crystal & symmetry & case & theory & result & experimental value \\
\hline
Ba3Ir2O9 & R-3c & - & r2SCAN & total magnetic moment per atom 0.0 μ_B/atom & - \\
rhombohedral Mg$_{3}$TaON$_{3}$ & R3m, no. 160 & - & TASK & calculated smallest vertical gap minus fundamental gap at the TASK level 0.02 eV & - \\
cubic Ba$_{4}$Re$_{6}$O$_{19}$ & I23, no. 197 & - & r2SCAN & total magnetic moment per atom 0.0 μ_B/atom & - \\
tetragonal Mg$_{3}$HgTe$_{4}$ & P$\bar{4}$m2, no. 115 & - & HSE06 & calculated smallest direct gap 2.08 eV & - \\
monoclinic Ba$_{2}$CaFeMo$_{2}$O$_{9}$ & Pc, no. 7 & - & r2SCAN & highest magnetic moment on any atom 3.67 Bohr magnetons; spontaneous magnetization 0.00 T; abs((N_↑ − N_↓)/(N_↑ + N_↓)) at E$_{F}$ 0.00 %; magnetic energy difference ΔE = E$_{other}$ − E$_{FM}$ (lowest-energy other order) -61 meV per magnetic atom & - \\
orthorhombic Hf$_{2}$TiN & Immm, no. 71 & - & the bands' velocities (r2SCAN, with PBEsol's spin-orbit correction) & plasma frequency (r2SCAN, with any SOC correction) 3.61 eV & - \\
orthorhombic YTe$_{3}$ & Cmcm, no. 63 & - & r2SCAN & shear modulus 20 GPa; Young's modulus E 50 GPa & - \\
trigonal Sc$_{2}$S & P$\bar{3}$m1, no. 164 & - & r2SCAN & calculated E$_{gap}$ 0.0 eV & - \\
Al2Ta6O11 & P-3m1 & - & HSE06 & calculated smallest direct gap 2.04 eV & - \\
cubic TbY$_{3}$O$_{6}$ & Ia$\bar{3}$, no. 206 & - & HSE06 & mass density 5.80 g cm⁻³; signed distance to the hull of all other phases (positive above) 3 meV per atom & - \\
scheelite SrWO$_{4}$ & I4$_{1}$/a, no. 88 & (001) surface & r2SCAN & VBM depth below vacuum 7.5 eV & - \\
CaGdTiMoO6 & P21 & - & r2SCAN+U, with HSE06's ε∞ & static dielectric constant ε$_{0}$ 30 & - \\
Li4CdZnS4 & P-42m & - & r2SCANh & total magnetic moment per atom 0.0 μ_B/atom & - \\
orthorhombic LiC$_{5}$ & Cmmm, no. 65 & - & r2SCAN & cell volume per atom 8 Å^3/atom & - \\
orthorhombic TiSeO$_{4}$ & Pna2$_{1}$, no. 33 & - & HSE06 & calculated E$_{gap}$ 3.9 eV & - \\
CsTl4InAl4Ge5O20 & P-4 & - & HSE06 & cell volume per atom 19 Å^3/atom & - \\
tetragonal Cd$_{4}$SeS$_{3}$ & P$\bar{4}$m2, no. 115 & - & r2SCAN+rVV10 & shear modulus 16 GPa; Young's modulus E 43 GPa & - \\
trigonal Cd$_{2}$AsI & P3m1, no. 156 & - & r2SCAN+rVV10 & mass density 5.36 g cm⁻³; signed distance to the hull of all other phases (positive above) 73 meV per atom; atomisation energy per atom 2.09 eV atom⁻¹ & - \\
kagome metal CsTi$_{3}$Bi$_{5}$ & - & - & r2SCAN+rVV10 & shear modulus 18 GPa; Young's modulus E 44 GPa & - \\
monoclinic SmHfZr$_{4}$GeNbO$_{16}$ & P2, no. 3 & (001) surface & r2SCAN & surface energy σ 1.5 J m-2 & - \\
Pb2SiS4 & P21/c & - & r2SCAN+rVV10 & cell volume per atom 25 Å^3/atom & volume 24.43 Å³/atom (diffraction) \\
monoclinic Rb$_{2}$TlP$_{7}$ & Cc, no. 9 & (010) surface & r2SCAN+rVV10 & surface energy σ 0.2 J m-2 & - \\
orthorhombic Ba$_{3}$TiTe$_{5}$ & Imm2, no. 44 & - & r2SCAN+rVV10 & calculated E$_{gap}$ 0.1 eV & - \\
orthorhombic Ir$_{3}$Ge$_{2}$Te & Pnma, no. 62 & - & r2SCAN+rVV10 & cell volume per atom 17 Å^3/atom & - \\